Simulation summary

1. Ti6IrAu (Pm-3), +3% uniaxial strain along [001]: DFT (PBEsol) density of states within about 0.2 eV of the Fermi energy 1.235 states/eV per atom, energy difference ΔE with respect to the unstrained lattice 6.970 meV atom⁻¹, tension-positive uniaxial stress 5.261 GPa
2. MgPb (P63/mmc, No. 194), at the lattice parameters of PtPb: DFT (PBE) density of states within about 0.2 eV of the Fermi energy 0.452 states/eV per atom, ⟨vF⟩ 8.473 10⁵ m/s
3. Lu4Bi3P (Pm-3m, No. 221): PBE+D4 average volume per atom 27.4 Å^3/atom
4. ordered ScGa0.5Al0.5O3 (R3, No. 146), [0001]–[1-100] shear strain: +0.75%: DFT (PBE) (remark: doubtful) hole eff. mass (directional harmonic avg.) 1.590 m₀
5. BiSbTe3 (R3m), R3m order with 33% unlike pairs: PET-OMat-S+D3(BJ) (machine-learned potential) energy relative to the P21/m ordering 2.258 meV atom⁻¹
6. ordered MgCl1.5Br0.5 (P3m1, No. 156): PET-MAD-S 1.6+D3(BJ) (machine-learned potential) average volume per atom 23.1 Å^3/atom
7. Mo2Co (Fm-3m, No. 225): MACE-MPA-0 (machine-learned potential) (remark: not the ground state) average volume per atom 15.5 Å^3/atom
8. Ga6TeSe2S3, nanosheet, uniaxial strain εxx = +0.8%, x ∥ shortest lattice vector: optB88-vdW (remark: doubtful) E_vac − E_CBM 4.16 eV
9. IrCo2Ni (P4/mmm, No. 123), at p = 16 GPa: MACE-MPA-0 (machine-learned potential) average volume per atom 11.4 Å^3/atom
10. LiFeF3 (Cmc21, No. 36): DFT-LDA (remark: doubtful: the gap is so narrow that the bands may be crossed or inverted) calculated electronic band gap 0.02 eV
11. YScAl2O6 (P21/c): r2SCAN meta-GGA electron effective mass m* 0.58 m₀
12. ordered CuIn0.5Al0.5O2 (P-3m1, No. 164): RPBE calculated electronic band gap 0.52 eV
13. β-LiAl, (111) in-plane biaxial strain of -2%: DFT (PBEsol) lattice constant a 6.247 angstrom, D_calc 1.849 g/cc, mean nearest-neighbor separation 2.688 angstrom, shortest Al–neighbor distance in the first coordination shell 2.691 angstrom, maximum distance from Al to its first-shell neighbors 2.747 angstrom, out-of-plane strain normal to (111) 0.520 %; vs measured: unstrained LiAl (δ, cubic, Fd-3m): density = 1.725 g/cm³; unstrained LiAl (δ, cubic, Fd-3m): a = 6.37 Å
14. TiO2 (P3121, No. 152): DFT-LDA average volume per atom 19.1 Å^3/atom; vs measured: TiO2 (P42/mnm): volume = 10.39 Å³/atom (300 K, diffraction)
15. ordered KCd0.5Hg0.5Br3 (P4/mmm, No. 123), at p = 4.5 GPa: DFT (PBEsol) lattice constant a 5.255 angstrom, c-axis length 10.58 angstrom, D_calc 4.948 g/cc, mean nearest-neighbor separation 2.833 angstrom
16. ordered Al0.5In1.5O3 (R3, No. 146): SevenNet-0+D3(BJ) (machine-learned potential) Hill-averaged shear modulus GH 66.16 GPa, aggregate Young's modulus Y (VRH) 175.2 GPa, elastic tensor component C11 288.7 GPa, elastic tensor component C12 147.5 GPa, elastic tensor component C13 109.0 GPa, elastic tensor component C33 212.6 GPa
17. Zr4V4W3Re (C2/m, No. 12): revPBE (remark: doubtful: it includes the strain energy of another functional's geometry) formation energy -0.17 eV per atom
18. Ca2NH (P-3m1, No. 164): DFT (PBE) B0 48 GPa
19. Ge2CO6 (C222): DFT (PBE) lattice constant a 5.082 angstrom, b lattice parameter 8.589 angstrom, c-axis length 5.532 angstrom, D_calc 3.484 g/cc, mean nearest-neighbor separation 1.552 angstrom
20. CrPAs (C2/m, No. 12), [010]–[001] shear strain: +1.5%: r2SCAN meta-GGA density of states within about 0.2 eV of the Fermi energy 0.203 states/eV per atom
21. ZnGeN2 (R3m, No. 160): RPBE (remark: without LO-TO splitting) maximum zone-center phonon frequency (no LO-TO splitting) 716 cm⁻¹; vs measured: ZnGeN2 (Pna21): highest zone-centre phonon = 785.9 cm⁻¹ (single crystal, polarized micro-Raman)
22. TiNbRh4 (F-43m, No. 216): MACE-MPA-0 (machine-learned potential) formation energy -0.30 eV per atom
23. MgZn3O4 (I-42m), -0.75% biaxial strain in the (001) plane: rigid-ion Morse (force field) average volume per atom 11.7 Å^3/atom
24. VNF (Cmmm): HSE06 hybrid DFT (remark: not the ground state) largest local magnetic moment (spin contribution) 1.272 Bohr magnetons
25. D023 TiAl3 (I4/mmm, No. 139): optB88-vdW average volume per atom 15.8 Å^3/atom
26. ordered Zr0.25Ti0.75NCl (Cmm2, No. 35): r2SCAN meta-GGA electron effective mass m* 0.52 m₀
27. Zn6B2C3O3 (Pmm2), at 6 GPa: PET-OMat-S (machine-learned potential) average volume per atom 11.1 Å^3/atom
28. SiCO4 (P21): RPBE+D3 (remark: doubtful: it includes the strain energy of another functional's geometry) formation energy -1.61 eV per atom
29. PbSnSe2Te (R3m, No. 160): vdW-DF-cx density of states within about 0.2 eV of the Fermi energy 0.402 states/eV per atom
30. mullite-type Bi2Al4O9, (001) in-plane biaxial strain of +1%: PBE0@PBE calculated electronic band gap 4.78 eV
31. Au2PbPSb (Amm2, No. 38), (001) in-plane biaxial strain of +3%: DFT (PBE) lattice constant a 12.46 angstrom, b lattice parameter 3.724 angstrom, c-axis length 11.93 angstrom, D_calc 9.050 g/cc, mean nearest-neighbor separation 2.544 angstrom, shortest Sb–neighbor distance in the first coordination shell 2.566 angstrom
32. HfVSi4 (Amm2, No. 38), at p = 5 GPa: DFT (PBEsol) density of states within about 0.2 eV of the Fermi energy 0.581 states/eV per atom